{"compound": "Rb2SiAsP", "space_group": "Ima2", "system": "on the lattice of K2SiAsP", "method": "HSE06", "CBM effective mass [m0]": 0.65}
{"compound": "MgPb₂Se₄Zn", "space_group": "Pm", "method": "B1WC", "calculated band gap [eV]": 2.17}
{"compound": "In3PbBi", "space_group": "P21/m", "method": "LDA", "remark": "doubtful", "average DOS within approximately ±0.2 eV of the Fermi level [states/eV per atom]": 0.426}
{"compound": "Heusler Co₂GaTi", "method": "HSE12s", "remark": "doubtful", "calculated band gap [eV]": 0.00}
{"compound": "Fe₂Ge₈MnNi", "space_group": "Immm", "method": "PBEsol", "heat of formation [eV atom⁻¹]": -0.05}
{"compound": "BeSe₄Zn₃", "space_group": "P4̄3m", "system": "[001] axis strained uniaxially by +1.5%", "method": "r²SCAN", "CBM effective mass [m0]": 0.16}
{"compound": "CdO₄Zn₃", "space_group": "P4̄m2", "system": "biaxially strained by -0.75% in the (001) plane", "method": "LMBJ", "calculated band gap [eV]": 2.09, "observed": "CdO4Zn3 (alloy, P63mc): band gap = 2.46 eV (film, near-band-edge luminescence)"}
{"compound": "FeCo5", "space_group": "Cmmm", "method": "EAM (force field)", "V/N [Å^3/atom]": 11.2}
{"compound": "Nb2SnTe6", "space_group": "C2/m", "method": "r²SCAN+D3(BJ)", "heat of formation [eV atom⁻¹]": -0.26}
{"compound": "Mn2CrGeS6", "space_group": "R3", "system": "+1.5% uniaxial strain along [0001]", "method": "PBEsol", "average DOS within approximately ±0.2 eV of the Fermi level [states/eV per atom]": 0.499, "degree of spin polarisation around E_F [%]": -72.54, "highest spin moment of any atom [μB]": 2.398, "strain energy [meV/atom]": 1.229, "applied uniaxial stress (σ > 0 for tension) [GPa]": 1.680}
{"compound": "Mg₂Ni₂Si₃", "space_group": "C2/m", "system": "at 8 GPa", "method": "HSE06", "average DOS within approximately ±0.2 eV of the Fermi level [states/eV per atom]": 0.211}
{"compound": "FePtRhV", "space_group": "Pmmm", "system": "at 6 GPa", "method": "PBEsol+DMFT", "calculated band gap [eV]": 0.00}
{"compound": "MoS₃SeW", "system": "freestanding sheet, uniaxial strain ε_yy = +1%, y in-plane and ⊥ shortest lattice vector", "method": "r²SCAN", "CBM effective mass [m0]": 0.38}
{"compound": "Bi₂Ge₃Te₆", "space_group": "R3m", "system": "at 2 GPa", "method": "optPBE-vdW", "calculated band gap [eV]": 0.00, "observed": "Bi2Ge3Te6 (R-3m) at ambient pressure: band gap = 0.24 eV (0 K, intrinsic conductivity against temperature)"}
{"compound": "AsIn₅Sb₄", "space_group": "R3̄m", "system": "at 6 GPa", "method": "r²SCAN", "relative change in volume ΔV/V_0 [%]": -8.077}
{"compound": "GaI₄Na₃", "space_group": "I4/mmm", "method": "AM05", "heat of formation [eV atom⁻¹]": -1.21}